Calculated properties

Task: estimate the HSE06 result for a neutral Br-site vacancy (next to 1 Cd and 2 V) in a sheet of V2CdBr6 (supercell size: 27 atoms) (remark: not the ground state).
Answer: theoretical maximum gap around the Fermi energy 2.557 eV, theoretical E_LUMO − E_HOMO 0.580 eV, net spin magnetisation per cell 17 μB and largest atomic spin magnetic moment 2.544 μB

Task: estimate the r2SCAN result for Zr substituting for V (15-fold site) in V6Cr7 in R-3m (1 in 24).
Answer: substitution energy E_sub 0.49 eV

Q: What does EV93 give for Ir2Ni(010) surface in No. 71 (12.9 Å slab)?
A: The DOS within ~0.2 eV of E_F is 1.301 states/eV per atom.

Q: What does OFR2 give for a neutral H interstitial defect in La2Cr2C3 in No. 12 (supercell size: 28 atoms)?
A: The DOS within ~0.4 eV of E_F is 0.683 states/eV per atom.

As measured, TiSe2 (normal phase, 2 trilayers, P-3m1) has a band gap of 0.05 eV (few layers, film, 2 layers, 300 K, ARPES lineshape fitting).
Task: estimate the LDA+SOC result for a sheet of TiSe2 in P63/mmc (3 layers).
Answer: theoretical band gap 0.00 eV

Q: What does vdW-DF-C09 give for Sr2PdIn2Sn4 in No. 139 (remark: doubtful: it includes the strain energy of another functional's geometry)?
A: The formation energy per atom is -0.51 eV per atom.

Q: What does r2SCAN give for a C substitutional on N (next to 5 Ta) in Ta5MoN6 in No. 157 (1 of 18 replaced)?
A: The substitution energy E_sub is 0.97 eV.

Task: estimate the r2SCAN result for a neutral Ga-site vacancy in HfRuPdGa in No. 119 (32-site supercell, all Δμ = 0 relative to the elemental phases).
Answer: ΔE_f 2.82 eV

Q: What does PBEsol give for a neutral Zn-site vacancy in Pt9Pd2Zn in No. 123 (48-site supercell, all Δμ = 0 relative to the elemental phases)?
A: The ΔE_f is 2.33 eV.

Q: What does PET-OMAD-S (machine-learned potential) give for Cu7PtAu in No. 44?
A: The incompressibility is 166 GPa.

Q: What does LAK give for a Hf substitutional on Ru in CsCl-type RuSi (1 of 16 replaced) (remark: doubtful: it includes the strain energy of another functional's geometry)?
A: The substitution energy E_sub is 2.91 eV.

Q: What does PBEsol give for a C substitutional on O in pyrite IrO2 (1 of 16 replaced)?
A: The substitution energy E_sub is 3.06 eV.